Simulation summary

According to PBEsol, hexagonal-diamond Ge [P63/mmc] has a volume of 23 Å³ per atom. Experimentally, Ge (Fd-3m) has a volume of 22.63 Å³/atom (298 K, diffraction).

At the WC level, caesium silver antimony chloride double perovskite [No. 225] (+3.6% isotropic strain within the (111) plane) shows a volume of 30 Å³ per atom. As measured, unstrained Cs2AgSbCl6 (Fm-3m) has a volume of 30.32 Å³/atom (213 K, diffraction).

According to LAK, AlB₂N₂P [No. 156] (-2% isotropic strain within the (0001) plane) has a volume of 9 Å³ per atom.

At the PBEsol level, Al2PSb [P3m1] (-3% biaxial strain in the (0001) plane) shows a volume of 23 Å³ per atom.

At the PBEsol level, ordered Mg₀.₅Zn₀.₅Se [No. 8] shows a volume of 24 Å³ per atom.

According to PET-MAD-S 1.6 (machine-learned potential), yttrium thiophosphate (YPS₄) [No. 82] has a volume of 24 Å³ per atom. Measurements on YPS4 (I41/acd) find a volume of 22.47 Å³/atom (diffraction).

At the r2SCAN level, cubic YSn₃ shows a volume of 26 Å³ per atom.

According to PBE, W3Mo [P4/mmm] has a volume of 16 Å³ per atom.

According to PBE, zinc-blende GaSb [F-43m] (-1% biaxial strain in the (001) plane) has a volume of 30 Å³ per atom.

At the Tersoff (force field) level, zincblende carborundum (+1% axial strain in the [001] direction) shows a volume of 10 Å³ per atom. When unstrained SiC (F-43m) is measured, the volume is 10.35 Å³/atom (diffraction).

At the non-SCC DFTB (tight binding) level, low cristobalite (silicon dioxide) (under 1.5 GPa) shows a volume of 12 Å³ per atom. Experiment gives SiO2 (P41212) at ambient pressure a volume of 14.11 Å³/atom (10 K, diffraction).

At the PBEsol level, C15 SrIr₂ shows a volume of 19 Å³ per atom.

According to PET-OMAD-S (machine-learned potential), yttrium monophosphide (YP) [No. 225] has a volume of 22 Å³ per atom. Experimentally, YP (Fm-3m) has a volume of 22.57 Å³/atom (diffraction).

According to PBE, Pt2Si [I4/mmm] (+0.5% biaxial strain in the (001) plane) has a volume of 16 Å³ per atom. Experimentally, unstrained Pt2Si (I4/mmm) has a volume of 15.49 Å³/atom (diffraction).

At the LDA level, cubic perovskite CsCdF3 [Pm-3m] (+2% biaxial strain in the (001) plane) shows a volume of 17 Å³ per atom.

According to LDA, RuNi [No. 166] has a volume of 12 Å³ per atom.

According to rev-vdW-DF2, gamma-TiCu [P4/nmm] has a volume of 14 Å³ per atom. In the lab, it shows a volume of 14.22 Å³/atom (diffraction).

At the EAM (force field) level, TaW₃ [No. 221] shows a volume of 18 Å³ per atom.

According to PBEsol, Ta₂HfC₃ [No. 139] has a volume of 11 Å³ per atom.

According to PBEsol, L12 ScPt3 [Pm-3m] has a volume of 15 Å³ per atom. As measured, it has a volume of 15.45 Å³/atom (diffraction).

At the PBEsol level, half-Heusler LiAlSi (+1% isotropic strain within the (110) plane) shows a volume of 18 Å³ per atom. In experiments on unstrained LiAlSi (F-43m), the volume is 17.38 Å³/atom (diffraction).

At the PBE level, RuRh [No. 166] shows a volume of 14 Å³ per atom.

According to PBE, In3N2P [P3m1] has a volume of 19 Å³ per atom.

At the r2SCAN level, CsCl-type TiRu shows a volume of 14 Å³ per atom. Experimentally, it has a volume of 14.47 Å³/atom (diffraction).